Computed values

Crystal	Space group	Case	Method	Result	measured
Mg₃BeTe₄	Pmn2₁, orthorhombic	-	DFT-r2SCAN	density 4.00 g/cm³; E_hull (compound itself excluded from the hull) 27 meV per atom; energy of cohesion 3.14 eV atom⁻¹	-
CaNb2O4	Pnma	-	DFT-r2SCAN	average volume per atom 11.4 Å³/atom	CaNb2O4 (Pbcm): volume = 12.55 Å³/atom (diffraction)
NiP₄	P2₁/c, monoclinic	-	DFT-r2SCAN	net magnetization 0.00 μB per atom	-
SrBON	R3c, rhombohedral	-	DFT-HSE06	average volume per atom 12.9 Å³/atom	SrBON (P21/c): volume = 12.76 Å³/atom (diffraction)
Ca₂BN₂H	P4/nmm, tetragonal	-	DFT-r2SCAN	net magnetization 0.00 μB per atom	-
Ba₃Zr₂O₆	I4/mmm, tetragonal	-	DFT-r2SCAN	average volume per atom 17.5 Å³/atom	-
Na₇Mg₈CdOF₂₃	P1, triclinic	(010) facet, differently terminated	r2SCAN+rVV10	surface formation energy 0.79 J m-2	-
Rb₂GdScO₄	P3̄1m, trigonal	-	r2SCAN+U ΔSCF, scaled to measurement	estimated E_abs (Ce³⁺, lowest 4f→5d) 2.00 eV	-
Cd2SbBr2	P21/c	-	DFT-r2SCAN	K0 25 GPa	-
Zn₂VF₆	P4₂/mnm, tetragonal	-	r2SCAN+U	K0 114 GPa	-
MgTiMoO₆	P312, trigonal	-	DFT-r2SCAN	density 4.47 g/cm³; energy of cohesion 5.90 eV atom⁻¹	-
nickel(III) fluoride	R3̄, rhombohedral	-	r2SCAN+U	largest atomic magnetic moment 1.68 μB; μ_0M_s 0.27 T; energy by which FM order is favored over the best competing order 10 meV per magnetic atom	-